First-principles data

K2NiF4-type Sr2VO4 by r²SCAN+rVV10 => N(E) within ~0.2 eV of E_F 0.282 states/eV per atom, spin polarization around the Fermi energy 96.74 %, largest atomic spin magnetic moment 0.996 μB
O4 Ta1 W1 [No. 65], (0 1 0) slab, 10.7-Å-thick slab by DFT-PBE => E_vac − E_F 4.56 eV
Mg1 O2 Zn1 [No. 123], (1 1 0) slab, 12.6-Å-thick slab by HSE06@PBE => calculated smallest direct gap 4.564 eV [measured: Mg1 O2 Zn1 (alloy, P63mc): band gap = 4.5 eV (film)]
orthorhombic ZnSiN2 [Pna21], (100) surface, 7.9 Å film by DFT-PBE => average nearest-neighbor distance 1.757 angstrom, slab thickness between the outermost nuclei 6.419 angstrom, minimum distance between any two atoms 1.651 angstrom
Hg3 Mg1 O3 S1 [No. 156] by DFT-PBEsol => theoretical density 7.989 g/cc, average nearest-neighbor distance 2.196 angstrom, cell parameter a 3.785 angstrom, length of lattice vector c 11.83 angstrom, average O nearest-neighbor distance 2.148 angstrom, average S nearest-neighbor distance 2.384 angstrom
Ca1 Ce1 O7 Zr2 [No. 74], Zr-site La (site 2 of 2), 1 out of 8 by DFT-PBE => cell parameter a 7.541 angstrom, lattice constant b 7.604 angstrom, length of lattice vector c 10.83 angstrom, average nearest-neighbor distance at the 6-coordinate dopant site 2.455 angstrom, volume change per atom 3.484 %
Ge1 O4 Si1 [No. 65], neutral vacancy on the O sublattice (next to 1 Ge and 2 Si), 24-atom supercell at +2% (001) epitaxial strain ({001} in tetragonal indexing), pure-element chemical potentials by DFT-PBE (remark: doubtful: it includes the strain energy of another functional's geometry) => formation energy 4.38 eV
Mg5 Pb1 [No. 189], Mg-site Zn (next to 10 Mg and 2 Pb), 1 out of 30 by DFT-PBEsol => cell parameter a 5.587 angstrom, length of lattice vector c 5.163 angstrom, average nearest-neighbor distance at the 12-coordinate dopant site 3.168 angstrom, volume change per atom -1.050 %